* tetragonal WNi$_{2}$Au (P4/mmm): DFT-PBEsol B$_{0}$ 231 GPa
* rhombohedral Cs$_{2}$FCl (R$\bar{3}$m): SevenNet-0 (machine-learned potential) volume 35.6 Å³/atom
* cubic MgF$_{2}$ (Pa$\bar{3}$), at 8 GPa: DFT (LDA) computed minimum direct band gap 7.525 eV [measured: MgF2 (P42/mnm) at ambient pressure: band gap = 12.2 eV]
* orthorhombic GeSe$_{2}$ (Fdd2): MACE-MPA-0 (machine-learned potential) wavenumber of the lowest-lying optical phonon at the Brillouin zone centre (negative if imaginary) 19.06 1/cm
* FeB-type HfSi (Pnma): SCAN average DOS within approximately ±0.4 eV of the Fermi level 0.258 states/eV per atom
* WMo8 (I4/mmm), +3.6% biaxial strain in the (100) plane, other dimensions held: DFT-PBEsol (remark: without LO-TO splitting) ω$_{max}$(Γ) 239 1/cm
* cubic K (Im$\bar{3}$m), +1% biaxial strain in the (001) plane: MACE-MPA-0 (machine-learned potential) volume 75.2 Å³/atom [measured: unstrained K (Im-3m): volume = 72.23 Å³/atom (78 K, diffraction)]
* orthorhombic MgNiO$_{2}$ (Pmmm): TASK hole effective mass (harmonic mean over directions) 3.639 mₑ, largest atomic spin magnetic moment 1.551 Bohr magnetons
* tetragonal HgF (I4/mmm), at 8 GPa: HSE06+D3 (remark: without LO-TO splitting) ω$_{max}$(Γ) 339 1/cm
* orthorhombic Hf$_{3}$NbC$_{2}$N$_{2}$ (Cmmm): PET-OMat-S (machine-learned potential) B$_{0}$ 254 GPa
* ζ′-Au$_{5}$Sn, +1.5% uniaxial strain along [0001]: DFT-PBEsol wavenumber of the lowest-lying optical phonon at the Brillouin zone centre (negative if imaginary) 37.95 1/cm
* AlInGa2Sb3As (Cm): DFT-PBEsol B$_{0}$ 53 GPa
* Cs2TiCl6 (Fm-3m): DFT (r2SCAN) E$_{f}$ -2.15 eV per atom [measured: formation enthalpy = -1797 kJ/mol]
* tetragonal KIn$_{2}$TaSe$_{4}$ (I$\bar{4}$2m): DFT-PBEsol elastic-constant Debye temperature T$_{D}$ 123.6 K
* rhombohedral Ba$_{2}$SrCa$_{3}$As$_{6}$ (R32): DFT (r2SCAN) volume 30.7 Å³/atom
* rhombohedral KCa$_{2}$Cd$_{2}$As$_{3}$ (R$\bar{3}$m): SevenNet-l3i5 (machine-learned potential) c$_{44}$ 12.40 GPa, Poisson's ratio ν$_{H}$ in the Hill approximation 0.247, speed of sound (longitudinal, polycrystalline) 3.537 km/s, transverse acoustic velocity v$_{T}$ in polycrystalline form 2.050 km/s, elastic-constant Debye temperature T$_{D}$ 217.7 K